{"compound": "tetragonal perovskite strontium hafnate", "system": "+3% (001) biaxial strain", "method": "optB88-vdW", "volume per atom [Å3/atom]": 14.4}
{"compound": "BaRh2Ga3", "space_group": "P6/mmm, No. 191", "method": "r²SCAN", "ΔH_f [eV per atom]": -0.55}
{"compound": "ordered Ga0.2Al0.8P", "space_group": "I-4, No. 82", "system": "+1.6% (001) biaxial strain", "method": "r²SCAN", "cell parameter a [Å]": 8.785, "unit-cell parameter c [Å]": 5.383, "volumetric mass density [g/cc]": 2.658, "⟨d_NN⟩ [Å]": 2.380, "shortest center-to-vertex distance in the Ga coordination polyhedron [Å]": 2.382, "first-shell Ga bond distance (max.) [Å]": 2.382}
{"compound": "Ti3Pd5", "space_group": "P4/mmm", "method": "PET-MAD-S 1.6 (machine-learned potential)", "remark": "without LO-TO splitting", "top zone-centre optical mode [1/cm]": 235}
{"compound": "CaWO4", "space_group": "I41/a", "system": "+1.5% biaxial strain in the (001) plane", "experiment": "unstrained CaWO4 (I41/a): highest zone-centre phonon = 910 cm⁻¹ (spontaneous Raman)", "method": "PBEsol", "remark": "without LO-TO splitting", "top zone-centre optical mode [1/cm]": 901}
{"compound": "Si2CGe", "space_group": "I-42d, No. 122", "system": "-2.25% (001) biaxial strain", "method": "GFN1-xTB (tight binding)", "E_strained − E_unstrained [meV atom⁻¹]": 9.434, "mean in-plane stress (negative in compression) [GPa]": -4.255}
{"compound": "Hg3In3AsP2Se3", "space_group": "Cm, No. 8", "method": "r²SCAN", "average distance d_avg from As to the 4 nearest atoms [Å]": 2.620, "average distance d_avg from P to the 4 nearest atoms [Å]": 2.542}
{"compound": "CoAlSi", "space_group": "P21/m, No. 11", "method": "PBEsol+DMFT", "largest local d moment surviving at long times in the paramagnet [Bohr magnetons]": 0.086, "largest instantaneous d-electron local moment [Bohr magnetons]": 1.295, "quasiparticle mass renormalization": 1.168}
{"compound": "Al2TeSe4", "space_group": "I4/m, No. 87", "system": "+1% (001) biaxial strain", "method": "r²SCAN", "cell parameter a [Å]": 7.765, "unit-cell parameter c [Å]": 6.347, "volumetric mass density [g/cc]": 4.317, "⟨d_NN⟩ [Å]": 2.473, "shortest center-to-vertex distance in the Te coordination polyhedron [Å]": 2.843, "first-shell Te bond distance (max.) [Å]": 2.843}
{"compound": "Zr2RuPd", "space_group": "Fm-3m, No. 225", "method": "HSE06", "lowest optical phonon frequency at Γ (imaginary shown as negative) [1/cm]": 98.77}
{"compound": "In3Al2AsSb4", "space_group": "R3m, No. 160", "method": "PBEsol", "remark": "without LO-TO splitting", "top zone-centre optical mode [1/cm]": 345}
{"compound": "PtRh2Cd", "space_group": "Cmmm, No. 65", "system": "with the lattice vectors of PtRh2Zn", "method": "PBEsol", "lowest optical phonon frequency at Γ (imaginary shown as negative) [1/cm]": 77.03}
{"compound": "IrRhCuSi", "space_group": "F-43m, No. 216", "method": "HSE06", "DOS near E_F (about ±0.2 eV) [states/eV per atom]": 0.231, "Fermi-surface average of v_F [10⁵ m/s]": 9.235, "Hill-averaged shear modulus G_H [GPa]": 98.13, "E_Hill [GPa]": 262.5, "second-order elastic constant C11 [GPa]": 400.3, "second-order elastic constant C12 [GPa]": 204.2}
{"compound": "Ta2WMoAs4", "space_group": "Amm2", "system": "on the lattice of Ta2WMoP4", "method": "r²SCAN", "⟨d_NN⟩ [Å]": 2.484, "average distance from the As site to its 6 nearest neighbors [Å]": 2.493}
{"compound": "SrRu2P2", "space_group": "I4/mmm", "method": "LAK", "remark": "doubtful: it includes the strain energy of another functional's geometry", "ΔH_f [eV per atom]": -1.00}
{"compound": "Sc3SeS", "space_group": "P2/m, No. 10", "method": "r²SCAN", "ΔH_f [eV per atom]": -1.58}